Computed values

Formula & Space group & System & Functional & Volume [Å³/atom] & lab value \\
\hline
Mg$_{5}$ZnO$_{6}$ & C2/m & (001) plane strained biaxially by -1% & rigid-ion Morse (force field) & 9.3 & - \\
hcp technetium & - & - & GGA-PBEsol & 14.0 & volume = 14.30 Å³/atom (diffraction) \\